Simulation summary

Formula  Symmetry  Case  Method  Remark  Result  experiment
aluminum antimonide (AlSb)  #194  -  TPSS  -  heat of formation 0.04 eV atom⁻¹  AlSb (cubic, F-43m): formation enthalpy -50.2 kJ/mol, or -0.26 eV/atom (298 K)
C15 Laves phase BaPd2  #227  -  DFT-PBEsol  -  atomic volume 20.5 Å^3/atom  -
Be1 Mg2 Te6 Zn3  #156  -  PET-MAD-S 1.6 (machine-learned potential)  -  bulk modulus B_0 43 GPa  -
MgZnTe2  R3m  -  DFT-r2SCAN  -  atomic volume 31.1 Å^3/atom  -
Ag1 Li1 S1  #63  -  PET-OMat-S (machine-learned potential)  doubtful: it relaxed to a cell whose proportions differ from the given one's by over 8%  bulk modulus B_0 20 GPa  -
Pb4SnSe5  I4/mmm  -2% biaxial strain in the (001) plane  DFT-PBE  -  calculated electronic band gap 0.00 eV  -
O6 Si2 Sn1  #21  under 2 GPa pressure  PW91  -  calculated electronic band gap 3.43 eV  -
Y2Al2GeSi  Amm2  at 16 GPa  DFT-PBEsol  -  atomic volume 17.1 Å^3/atom  -
Br4 Cd3 Cl2  #2  biaxially strained by -3.6% in the (100) plane  r2SCAN+D3(BJ)  -  total energy per atom referenced to zero strain 16.60 meV per atom; average of the two in-plane principal stresses (tension taken as positive) -2.621 GPa  -
Co2 Ge1 Mn1  #225  -  DFT-r2SCAN  -  magnetic moment per atom 1.26 μB per atom  saturation moment per atom 1.278 μB (saturation magnetisation)
Ag1 Cu1 Pt1 Sn1  #216  -  DFT-PBEsol  -  density of states within about 0.2 eV of the Fermi energy 0.328 states/eV per atom; mean magnitude of the group velocity on the Fermi surface 10.01 10⁵ m/s  -
MoAg6  Fm-3m  -  DFT-PBEsol  doubtful  heat of formation 0.55 eV atom⁻¹  -
manganese sulfide (MnS)  #194  under uniaxial strain of -1.2% in the [0001] direction  DFT-PBE  -  magnetic moment per atom 0.00 μB per atom  -
PdSi  F-43m  -  PW91  -  heat of formation 0.02 eV atom⁻¹  PdSi (Pnma): formation enthalpy -57.8 kJ/mol
lead zirconate (PbZrO3)  #55  -  DFT-PBEsol  -  heat of formation -2.56 eV atom⁻¹  -
Mo2 Nb1 Re1 S8  #187  -  revPBE  -  density of states within about 0.4 eV of the Fermi energy 0.393 states/eV per atom; spin polarization P close to the Fermi level 9.41 %; maximum local spin moment 0.338 Bohr magnetons  -
ordered W0.75Mo0.25S1.75Te0.25  -  sheet, isotropic in-plane strain of -1.2%  DFT-PBE  -  total energy per atom referenced to zero strain 4.662 meV per atom; avg. in-plane σ_2D (tension > 0) -2.017 N/m  -
Se4 W3  -  sheet  PW91  -  WF 4.50 eV  -
As1 Ga2 N1  #115  strained +3.38% in shear between [100] and [001]  PET-OMAD-S (machine-learned potential)  without LO-TO splitting  top zone-centre optical mode 468 1/cm  -
Hf1 Sn1  #221  -  DFT-r2SCAN  -  density of states within about 0.2 eV of the Fermi energy 1.176 states/eV per atom; mean magnitude of the group velocity on the Fermi surface 3.724 10⁵ m/s  -
Au2 Cd3 Ni3  #47  strained +1.12% in shear between [100] and [001]  DFT-PBE  -  density of states within about 0.2 eV of the Fermi energy 0.418 states/eV per atom; total energy per atom referenced to zero strain 0.401 meV per atom; tangential stress 0.706 GPa  -
Ca3 Cr1 O6 Y1  #167  -  DFT-r2SCAN  -  maximum local spin moment 2.790 Bohr magnetons  -
Li2 O6 Pb1 Te1  #146  -  DFT (LDA)  -  heat of formation -1.67 eV atom⁻¹  -
SnTi5N8  R-3m  -  MACE-MPA-0 (machine-learned potential)  -  frequency of the lowest Γ-point optical mode (negative values denote imaginary frequencies) -103.2 1/cm  -
In2PAs  P-4m2  -  LAK  -  calculated electronic band gap 1.02 eV  -
Mg2TiGeO6  R3  -  DFT-PBE  -  harmonic average of the effective mass of holes over crystal directions 1.652 mₑ; G_Hill 85.15 GPa; aggregate Young's modulus Y (VRH) 217.9 GPa; C11 315.1 GPa; C12 133.6 GPa  -
gold (Au)  -  -  WC  -  atomic volume 17.4 Å^3/atom  volume 16.96 Å³/atom (diffraction)
4H-silicon carbide  #186  under uniaxial strain of -2% in the [11-20] direction  MACE-MPA-0 (machine-learned potential)  without LO-TO splitting  top zone-centre optical mode 883 1/cm  unstrained SiC (3-layer polytype, F-43m): highest zone-centre phonon 795 cm⁻¹ (Raman)
PtSiCSn  R3m  -  DFT (LDA)  -  atomic volume 14.8 Å^3/atom  -
In2 N1 P1  #156  -  PET-OMAD-S (machine-learned potential)  -  atomic volume 20.1 Å^3/atom  -
cubic cesium lead bromide  -  biaxially strained by +1% in the (111) plane  AM05  -  total energy per atom referenced to zero strain 0.476 meV per atom; average of the two in-plane principal stresses (tension taken as positive) 0.199 GPa  -
Re1 S2 Se2 Sn1  #156  biaxially strained by +1% in the (0001) plane  rev-vdW-DF2  -  atomic volume 22.1 Å^3/atom  -